Computed values

Formula & Symmetry & Functional & Result & lab value \\
\hline
B$_{2}$Ir$_{2}$Th & #70 & PBEsol & volume per atom 14.8 A^3/atom & - \\
ClCrS$_{2}$Sn & #62 & PBE & formation enthalpy -0.71 eV/atom & - \\
γ-BBe$_{2}$FO$_{3}$ & - & PBE & modulus of rigidity (G) 55 GPa; elastic modulus (E) 143 GPa & - \\
PS$_{3}$Sr & #14 & r2SCAN & formation enthalpy -1.33 eV/atom & - \\
iron(III) oxyhydroxide & #62 & r2SCAN+U & highest magnetic moment on any atom 3.85 Bohr magnetons; saturation magnetization 0.00 T; energy change from FM to the most stable non-FM ordering -181 meV per magnetic atom & ordered moment 3.64 μB (for Fe, 64.8 K, neutron powder diffraction), saturation magnetisation 0.0025 T (goethite, weak parasitic ferromagnetism, approximate) \\
RaBa3Ta2O9 & P-6 & r2SCAN & crystallographic density D$_{x}$ 7.02 g cm⁻³; cohesive energy of the solid 6.46 eV/atom & - \\
rock-salt manganous oxide & - & r2SCAN+U & crystallographic density D$_{x}$ 5.38 g cm⁻³; energy relative to competing phases -60 meV/atom & density 5.365 g/cm³ (rock salt, 298 K, X-ray) \\
K3Fe2Br2Cl7 & C2/m & r2SCAN+U+rVV10 & formation enthalpy -1.50 eV/atom & - \\